- MgZnF4 in No. 65, [010]–[001] shear strain: +3%: SevenNet-l3i5 (machine-learned potential) elastic strain energy 1.393 meV/atom, stress in shear 1.265 GPa
- NaYGe2O6 in P4/mmm, at 16 GPa: mBJ calculated Eg^dir 4.891 eV
- 4H-silicon carbide, P63mc before relaxation: PBEsol (remark: doubtful: it includes the strain energy of another functional's geometry) energy per atom referenced to the P3m1 structure -0.39 meV/atom
- WSiGe in No. 153, uniaxial strain ε = +1.5% along [0001]: MACE-MPA-0 (machine-learned potential) volume 14 Å³ per atom
- Bi2FeAlO6 in No. 146: LAK (remark: not the ground state; doubtful: it includes the strain energy of another functional's geometry) enthalpy of formation -1.9 eV/atom
- Fe in Fm-3m: PBEsol (remark: doubtful) c44 272.6 GPa, Voigt-Reuss-Hill Poisson ratio ν_VRH 0.248, longitudinal wave speed cL in a polycrystal 7.877 km/s, polycrystalline shear wave velocity 4.562 km/s, Debye temperature from elastic constants 699.7 K [experiment: Fe (Im-3m): Poisson's ratio = 0.293 (293 K, soft), longitudinal speed of sound = 5.85 km/s (polycrystal, 293 K), transverse speed of sound = 3.23 km/s (polycrystal, 293 K); Fe (α, Im-3m): Debye temperature = 467 K (bulk)]
- ditungsten nitride in No. 141: r2SCAN calculated VBM–CBM gap 0.0 eV
- FeNi in No. 221: EAM (force field) ΔE relative to the CuPt-type structure -109.4 meV/atom
- KScIrO4 in I4mm: r2SCAN electronic density of states near the Fermi level (within about 0.2 eV) 0.637 states/eV per atom
- V2STe2 in P-6m2, spins alternating (11-20) planes: HSE06 net magnetic moment μ 0.0 μ_B/atom
- Ag3SnP7 in No. 11, +3% (001) biaxial strain: r2SCAN volume 21 Å³ per atom [experiment: unstrained Ag3SnP7 (P21/m): volume = 19.82 Å³/atom (diffraction)]
- K3NaTe2O8 in No. 164: optB88-vdW electron effective mass 0.55 m₀
- MgZnO2 in No. 8, +1% (010) biaxial strain: PBEsol electron effective mass 0.26 m₀
- Nb3AsP2 in Cm, +1% biaxial strain in the (010) plane: LAK (remark: doubtful: the average over energy may be far from the value at the Fermi level itself, and can even change the other way) electronic density of states near the Fermi level (within about 0.4 eV) 0.243 states/eV per atom
- AgGaSSe in No. 160: LDA volume 20 Å³ per atom
- Ba2ZrTiO6 in P4mm: PBE volume 14 Å³ per atom
- Sc2Cl3Br3 in No. 6: PET-MAD-S 1.6 (machine-learned potential) (remark: without LO-TO splitting) highest-frequency Γ mode without LO–TO splitting 334 cm^-1
- Co2Mn3SbO8 in No. 166: PBE+U enthalpy of formation -1.8 eV/atom
- Sn3Sb4 in No. 176: PET-MAD-S 1.6 (machine-learned potential) compression modulus 15 GPa
- KLaSn2O6 in No. 123: LDA (remark: doubtful) directional harmonic mean hole mass ⟨1/mh*⟩⁻¹ 1.880 m₀
- TaNb3Sb4 in Pmm2: PBE enthalpy of formation -0.1 eV/atom
- Hf2CN in No. 123: PBE lowest zone-centre optic mode frequency (negative when imaginary) 151.2 cm^-1
- NbWMo2 in Pm, -3% biaxial strain in the (001) plane: PBE electronic density of states near the Fermi level (within about 0.2 eV) 0.463 states/eV per atom, elastic strain energy 36.27 meV/atom, half-trace of the in-plane stress tensor (compression negative) -11.83 GPa
- MgO in F-43m: r2SCAN+D3(BJ) calculated Eg^dir 4.403 eV [experiment: MgO (Fm-3m): band gap = 7.8 eV (direct)]
- SnSi4C5 in No. 156: PET-OMAD-S (machine-learned potential) enthalpy of formation 0.0 eV/atom
- InGaO2 in No. 160: LDA volume 15 Å³ per atom
- CaPbTi2O6 in No. 123: PBE unit-cell edge length a 3.925 Å, unit cell dimension c 7.863 Å, density ρ 6.018 g/cc, average nearest-neighbor distance 2.112 Å
- PtZn in No. 194: revTPSS enthalpy of formation -0.1 eV/atom
- NiCu3 in No. 47, -2.4% (001) biaxial strain: MEAM (force field) volume 11 Å³ per atom
- In4Se3S in No. 156: PET-OMat-S+D3(BJ) (machine-learned potential) (remark: without LO-TO splitting) highest-frequency Γ mode without LO–TO splitting 259 cm^-1
- bcc antimony: PBE+D3(BJ) (remark: doubtful) energy per atom referenced to the R-3m structure 152.1 meV/atom
- copper germanium telluride in No. 44, -2% (100) biaxial strain: PBE calculated VBM–CBM gap 0.0 eV